First-principles data

BaPdAu2 [R-3m] by GGA-PBEsol → wavenumber of the lowest-lying optical phonon at the Brillouin zone centre (negative if imaginary) 49.71 cm⁻¹
copper mercury tin sulfide (Cu2HgSnS4) [I-42m], -0.8% uniaxial strain along [100] by HSE → calculated energy band gap 0.82 eV; vs experiment: unstrained Cu2HgSnS4 (I-42m): band gap = 0.9 eV (powder, diffuse reflectance)
Zn2Hg3STe4 [Cm] by optB88-vdW → formation energy from the elements -0.26 eV per atom
yttrium scandium nitride (YScN2) [Pmmn] by r²SCANh → calculated energy band gap 1.02 eV
ZrTaSi [I4/mmm] by r²SCAN+D3(BJ)-ATM → mean atomic volume 18.0 Å³ per atom
cesium magnesium antimonide (CsMgSb) [P4/nmm] by GGA-PBEsol → Θ_D (elastic) 170.2 K
Mg3CdS2Te2 [Pm], +0.75% biaxial strain in the (001) plane by r²SCAN → lattice constant a 7.522 Å, lattice parameter b 4.347 Å, lattice parameter c 7.460 Å, ρ 3.648 g cm⁻³, mean nearest-neighbour distance 2.551 Å, smallest first-neighbour distance of tellurium 2.730 Å
Sn5Se3Te2 [C2/m] by GGA-PBEsol → formation energy from the elements -0.38 eV per atom
magnesium cadmium oxide (MgCd4O5) [I-4], -0.75% uniaxial strain along [001] by PBEsol0+SOC → mean atomic volume 14.8 Å³ per atom
magnesium beryllium zinc telluride (MgBe2Zn2Te5) [R3m] by r²SCAN (remark: without LO-TO splitting) → top zone-centre optical mode 479 cm⁻¹
Sr3BeN2O [P4/mmm] by r²SCAN → calculated energy band gap 1.49 eV
Ca3PBr3 [Pm-3m], -0.5% uniaxial strain along [001] by GGA-PBEsol → ε_s 11.2